Ba7Ir12B12 (R-3m): theory against experiment

Volume: calculated: r2SCAN 18.36 Å³/atom | expt.: 18.03 Å³/atom (diffraction)